Calculated properties

Task: estimate the r2SCAN+U result for double perovskite Ba2MnMoO6 in Fm-3m (at 300 K).
Answer: 3rd-order/2nd-order force ratio in percent for thermal displacements with classical statistics 17, 100 × τ$_{4ph}$⁻¹/τ$_{total}$⁻¹ for heat-carrying modes 14 and off-diagonal contribution to lattice thermal conductivity in percent 10

Q: What does r²SCAN give for InB$_5$O$_8$(OH)$_2$ in C2?
A: The largest longitudinal piezoelectric stress constant is 1.19 C/m2, the maximum longitudinal piezoelectric strain coefficient is 2.8 pC/N, the maximum shear piezoelectric charge constant is 2.8 pC/N, the hydrostatic piezoelectric strain coefficient (magnitude) is 3.3 pC/N, the largest longitudinal piezoelectric voltage constant is 28.7 mV m/N and the maximum thickness-mode electromechanical coupling coefficient k_t² is 3.5 %.

Q: What does r²SCAN give for ScOF in P2$_1$/c?
A: The optical dielectric constant is 3.31, the ε$_0$ − ε$_∞$ is 9.20, the RI is 1.82, the birefringence Δn is 0.129, the reflectance in the transparent region below the gap is 0.084 and the α$_e$ is 3.83 Å³ per formula unit.

Task: estimate the r²SCAN result for the Ti 2p XPS peak of Ti$_7$NbN$_8$ in Fm-3m (reference: titanium, in space group 194).
Answer: binding energy relative to the Fermi level 454.80 eV, BE shift 1.00 eV, initial-state BE shift 1.10 eV and core-level shift due to final-state effects -0.10 eV

Task: estimate the HSE result for C$_{12}$H$_{10}$Br$_2$FeN$_2$O$_6$ in P2$_1$/c.
Answer: optical dielectric constant 3.06, RI 1.75, birefringence Δn 0.303, reflectance in the transparent region below the gap 0.074 and α$_e$ 33.9 Å³ per formula unit

Task: estimate the r²SCAN result for ordered AlSb$_{0.125}$As$_{0.875}$ in F-43m.
Answer: temperature derivative of the conduction band minimum energy at 300 K without thermal expansion -0.15 meV/K, ZPR_c at fixed lattice constants -34 meV and conduction band edge shift at 300 K (fixed lattice) -62 meV

Q: What does HSE06 with spin–orbit coupling give for CuScZrSe$_4$ in Imma?
A: The intrinsic electrical conductivity divided by the relaxation time at 300 K is 0.0024 ×10¹⁸ per Ω m s, the intrinsic electrical conductivity divided by the relaxation time at 600 K is 0.13 ×10¹⁸ per Ω m s and the intrinsic electrical conductivity divided by the relaxation time at 900 K is 0.64 ×10¹⁸ per Ω m s.

Task: estimate the r²SCAN result for fluorite-type ScH$_2$.
Answer: E$_f$ -0.75 eV/atom
When it is measured, the formation enthalpy is -201 kJ/mol.

Q: What does r²SCAN give for Bi$_3$GaO$_6$ in Cmc2$_1$ (remark: has imaginary modes; without LO-TO splitting)?
A: The top zone-centre optical mode is 634 cm^-1.

Q: What does r²SCAN give for K3Cu(CN)4 in R3c?
A: The main Raman peak position is 2143 cm^-1, the percentage contribution of the strongest mode to the total integrated Raman intensity is 21, the absolute Raman scattering efficiency of the strongest line is 130 ×10⁻⁹ per cm per sr, the combined scattering efficiency of all Raman-active modes is 600 ×10⁻⁹ per cm per sr and the mean optical dielectric constant is 2.49.

Q: What does r2SCAN+U and HSE06 give for CrMoO$_4$ in I4$_1$md?
A: The largest thickness-shear coupling k² is 1.8 %, the maximum effective transverse piezoelectric coefficient e$_{31}$,f is 0.59 C/m2 and the max. energy harvesting FoM is 2.2 GPa.

Task: estimate the r²SCAN result for V$_3$CAs in Cmcm.
Answer: shortest V–C bond length 1.96 Å and shortest V–As bond length 2.52 Å

Q: What does HSE06 with spin–orbit coupling give for n-type conduction in brannerite-type CdV$_2$O$_6$ in C2/m?
A: The S at carrier concentration 1e+18 cm⁻³ and T = 300 K is -722 uV/K, the S at carrier concentration 1e+19 cm⁻³ and T = 300 K is -524 uV/K, the S at carrier concentration 1e+20 cm⁻³ and T = 300 K is -328 uV/K and the S at carrier concentration 1e+21 cm⁻³ and T = 300 K is -149 uV/K.

Task: estimate the r2SCAN+rVV10 and r2SCAN result for SrGe3Se4 in Pm.
Answer: mean polar LO phonon energy 18 meV

Q: What does r²SCAN give for SmPd₂Ge₂ in I4/mmm, #139?
A: The root-mean-square displacement of Sm along one axis at 298 K is 0.087 Å, the root-mean-square displacement of Pd along one axis at 298 K is 0.099 Å and the root-mean-square displacement of Ge along one axis at 298 K is 0.091 Å.

Q: What does r²SCAN give for rock-salt TiN?
A: The zero-point lattice expansion ΔV/V is 0.76 % of volume, the volume V at T = 300 K is 9.58 Å3/atom, the theoretical density at a temperature of 300 K is 5.36 g/cc, the static bulk modulus is 295 GPa, the modulus of hydrostatic compression at a temperature of 0 K is 287 GPa and the modulus of hydrostatic compression at a temperature of 300 K is 284 GPa.
In experiments on TiN (Fm-3m), the volume is 9.49 Å³/atom (diffraction), the density is 5.4 g/cm³ (face-centred cubic, 298 K) and the bulk modulus is 318 GPa (rock-salt).

Task: estimate the r²SCAN result for LiInF$_4$ in Pbcn.
Answer: ν of the strongest IR band 476 cm^-1, absolute infrared intensity of the most intense band 228 km/mol, ΣI_IR 1589 km/mol and largest ω$_{LO}$ among the polar modes 593 cm^-1

Q: What does r2SCAN with spin–orbit coupling give for n-type conduction in CdBeTe$_2$ in I-42d?
A: The S at carrier concentration 1e+18 cm⁻³ and T = 300 K is -453 uV/K, the S at carrier concentration 1e+19 cm⁻³ and T = 300 K is -261 uV/K, the S at carrier concentration 1e+20 cm⁻³ and T = 300 K is -117 uV/K and the S at carrier concentration 1e+21 cm⁻³ and T = 300 K is -49 uV/K.

Task: estimate the r²SCAN result for HfZr3O8 in P1 (at 300 K).
Answer: lattice thermal conductivity 8.1 W/m-K, κ$_L$ (isotopically pure) 8.2 W/m-K, lattice thermal conductivity of a polycrystal with 100 nm grains 5.3 W/m-K, lattice component of thermal diffusivity 2.9 mm²/s, C$_V$ 2.77 MJ/(m³ K) and anharmonic phonon linewidth as a percentage of phonon frequency (weighted by heat capacity) 1.8

Q: What does r²SCAN give for BiGaO$_3$ in Pmc2$_1$?
A: The second-order elastic constant C$_{44}$ is 48.6 GPa, the second-order elastic constant C$_{55}$ is 59.7 GPa and the second-order elastic constant C$_{66}$ is 84.6 GPa.

Q: What does r2SCAN with spin–orbit coupling give for n-type conduction in Ag$_2$MgSnS$_4$ in I-4?
A: The S at carrier concentration 1e+18 cm⁻³ and T = 600 K is -388 uV/K, the S at carrier concentration 1e+19 cm⁻³ and T = 600 K is -200 uV/K and the S at carrier concentration 1e+20 cm⁻³ and T = 600 K is -68 uV/K.

Q: What does r²SCAN give for Na$_3$CoO$_2$ in P4$_2$/mnm?
A: The root-mean-square displacement of Na along one axis at 298 K is 0.148 Å, the root-mean-square displacement of Co along one axis at 298 K is 0.106 Å and the root-mean-square displacement of O along one axis at 298 K is 0.115 Å.

Task: estimate the HSE result for BaAl$_2$O$_4$ in P2$_1$2$_1$2$_1$.
Answer: optical dielectric constant 2.77, RI 1.67, birefringence Δn 0.006, reflectance in the transparent region below the gap 0.062 and α$_e$ 9.24 Å³ per formula unit
When BaAl2O4 (P63) is measured, the refractive index is 1.683 (at 589 nm).

Q: What does HSE06 with spin–orbit coupling give for holes in the valence band of BaIr$_2$B$_2$ in I4/mmm?
A: The S at carrier concentration 1e+18 cm⁻³ and T = 900 K is 8 uV/K, the S at carrier concentration 1e+19 cm⁻³ and T = 900 K is 8 uV/K, the S at carrier concentration 1e+20 cm⁻³ and T = 900 K is 8 uV/K and the S at carrier concentration 1e+21 cm⁻³ and T = 900 K is 8 uV/K.